Crystal, Space group, System, Functional, Remark, Mean atomic volume [A^3/atom], observed
YSc2In2N5, R3m, R3m order with 12% unlike pairs, DFT (PBEsol), -, 12, -
RuNiCu₂, Cm, +1% biaxial strain parallel to (100), PET-OMat-S (machine-learned potential), -, 12, -
InGaN₂, P4̄m2, -1% biaxial strain parallel to (001), r2SCAN meta-GGA, -, 13, -
CoNi₂Pd, I4̄m2, -, DFT (PBEsol), -, 12, -
GaAl₂Sb₃, Imm2, -, optB88-vdW, -, 30, -
Ga₄Al₃As₇, Cm, +1.2% biaxial strain parallel to (100), DFT-LDA, -, 23, -
TaMoN₂, P6̄m2, -, DFT (PBE), -, 10, -
LaCoAl4, Pmma, -, DFT (PBEsol), -, 18, volume 18.40 Å³/atom (diffraction)
Mo₂SSe₃, Imm2, -, DFT-LDA, -, 19, -
Sc₂GaAlO₆, R3, -, DFT (PBEsol), -, 10, -
ZrTe₂ (zirconium ditelluride), P3̄m1, -0.5% biaxial strain parallel to (0001), PBE+D3(BJ), -, 28, -
HfTa2Nb2C5, Cm, +0.8% biaxial strain in the (001) plane, DFT (PBEsol), -, 11, -
MgCd2PbO4, Amm2, -, MACE-MPA-0 (machine-learned potential), -, 18, -
CaScBiTe₂Se₂, P2/m, -, DFT (PBEsol), -, 29, -
PbSn₄S₅, I4/mmm, -, DFT (PBEsol), -, 24, -
SnPbSeTe, P4/mmm, -, r2SCAN meta-GGA, -, 31, -
Na₂TaNbO₆, P4mm, -, DFT (PBEsol), -, 12, -
SnGeSi₁₄, P4̄2m, -, PET-OMAD-S (machine-learned potential), -, 21, -
trigonal selenium, -, "ε_[0001] = +2%, uniaxial", r²SCAN+rVV10, doubtful: it relaxed to a cell whose proportions differ from the given one's by over 8%, 27, unstrained Se (P3221): volume 27.10 Å³/atom (diffraction)
Ge₄SSeTe₂, Pm, -0.5% biaxial strain parallel to (010), PET-MAD-S 1.6 (machine-learned potential), -, 26, -
AuIn₂Sn₂, C2/c, "ε_[001] = +1.2%, uniaxial", PET-OMat-S (machine-learned potential), -, 26, -
ZrMoS4, P-6m2, +3% biaxial strain in the (0001) plane, rev-vdW-DF2, -, 21, -
MnIn2O4, Fd-3m, -1.5% biaxial strain in the (001) plane, PET-OMat-S (machine-learned potential), -, 14, -
TiNbGe₂, Amm2, +0.75% biaxial strain parallel to (100), DFT (PBE), -, 17, -
MgNbSc₂, Pmm2, at 8 GPa, PET-OMat-S (machine-learned potential), -, 20, -
Cs₂SiF₆ (cesium hexafluorosilicate), Fm3̄m, -, DFT-LDA, -, 17, volume 19.52 Å³/atom (diffraction)
AlN (aluminum nitride), -, -, PET-MAD-S 1.6 (machine-learned potential), -, 10, volume 10.43 Å³/atom (diffraction)
α-gallium oxide, R3̄c, -0.5% biaxial strain parallel to (0001), PET-OMAD-S (machine-learned potential), -, 10, "unstrained Ga2O3 (C2/m): volume 10.44 Å³/atom (273 K, diffraction)"
BNO4, I-4, -, DFT-LDA, -, 8, -
cubic perovskite potassium niobate, -, +1% biaxial strain parallel to (001), DFT (PBEsol), -, 13, unstrained KNbO3 (P4mm): volume 12.98 Å³/atom (diffraction)
chalcopyrite copper gallium sulfide, -, +2.4% biaxial strain parallel to (100), CHGNet 0.3.0 (machine-learned potential), -, 19, unstrained CuGaS2 (I-42d): volume 18.72 Å³/atom (diffraction)
CuPt-ordered InGaP2, R3m, +0.5% uniaxial strain along [0001], GFN1-xTB (tight binding), -, 24, -